crystal & symmetry & case & method & remark & result & expt. \\
\hline
SiC & P3m1 & neutral interstitial H atom, 40-atom cell, from the pure elements & DFT (LDA) & doubtful: it includes the strain energy of another functional's geometry & formation energy E_f 2.63 eV & - \\
MoNiP & P-62m & neutral vacancy on the P sublattice (3-fold site), 27-atom cell, from the pure elements & revPBE & doubtful: it includes the strain energy of another functional's geometry & formation energy E_f 2.45 eV & - \\
Al3Ge & P63/mmc & - & DFT-PBE & - & electronic DOS in a window of about ±0.4 eV centered on the Fermi energy 0.450 states/eV per atom & - \\
In5AlAs6 & P1 & Mg-on-In substitution (site 2 of 5), 1 in 20 & r2SCAN+rVV10 & - & computed largest Eg near the Fermi energy 0.482 eV; computed E_LUMO − E_HOMO 0.000 eV & - \\
TiMoS4 & P-6m2 & - & GFN1-xTB (tight binding) & doubtful: it relaxed to a cell whose proportions differ from the given one's by over 8% & electronic DOS in a window of about ±0.4 eV centered on the Fermi energy 0.407 states/eV per atom & - \\
SnMoSe4 & P-6m2 & As-on-Se substitution (next to 3 Mo), 1 in 16 & r2SCAN+rVV10 & - & electronic DOS in a window of about ±0.4 eV centered on the Fermi energy 0.274 states/eV per atom & - \\
1T-HfS2 & P-3m1 & 2D form, 1 layer & PBE+D3(BJ) & - & energy of cleavage 0.40 J/m^2 & - \\
löllingite (FeAs2) & - & - & PET-OMat-S+D3(BJ) (machine-learned potential) & - & volume per atom 14.8 Å³ per atom & volume 15.23 Å³/atom (diffraction) \\
GaAs & R-3m & - & PBEsol+D3 & doubtful: the gap is so narrow that the bands may be crossed or inverted & computed band gap 0.11 eV & GaAs (phase not stated): band gap 1.43 eV (E0 gap) \\
ordered Sn0.25Si0.75 & Fmm2 & (010) surface, 19.2 Å film, hydrogen-capped & DFT-PBE & - & electron affinity χ 3.85 eV & - \\
ZrTi2N3 & P-3m1 & neutral vacancy on the N sublattice (next to 6 Ti), 24-atom cell, from the pure elements & DFT-PBEsol & doubtful: it includes the strain energy of another functional's geometry & formation energy E_f 3.47 eV & - \\
ScF3 & Pm-3m & - & DFT-PBEsol & - & volume per atom 16.3 Å³ per atom & volume 16.15 Å³/atom (300 K, diffraction) \\
Ga2Te3 & Cc & - & DFT-PBE & - & mass density 5.223 g/cc; mean nearest-neighbor separation 2.632 angstrom; a 12.90 angstrom; unit-cell edge length b 7.394 angstrom; lattice constant c 8.082 angstrom; conventional unit cell angle β 120.5 deg & Ga2Te3 (sphalerite, F-43m): density 5.75 g/cm³ \\
B11 ZrAg & P4/nmm & - & DFT (LDA) & - & electronic DOS in a window of about ±0.2 eV centered on the Fermi energy 0.564 states/eV per atom; Fermi velocity averaged over the Fermi surface 4.791 10⁵ m/s & - \\
beta-Ga2O3 & C2/m & - & SevenNet-0 (machine-learned potential) & - & volume per atom 11.0 Å³ per atom & volume 10.44 Å³/atom (273 K, diffraction) \\
ordered ZrAs1.25P0.75 & Pm & Sb-on-As substitution (site 3 of 5), 20% Sb & vdW-DF-cx & - & electronic DOS in a window of about ±0.4 eV centered on the Fermi energy 0.197 states/eV per atom & - \\